{"compound": "CoNi", "space_group": "R-3m", "method": "GGA-PBEsol", "DOS near EF (about ±0.2 eV) [states/eV per atom]": 1.085, "mean Fermi velocity ⟨vF⟩ [10⁵ m/s]": 3.423, "spin polarisation near the Fermi level [%]": -71.43, "largest single-site spin moment (m_max) [Bohr magnetons]": 1.618, "experimental value": "CoNi (alloy, Fm-3m): ordered moment 1.8 μB (for Co, neutron diffuse scattering)"}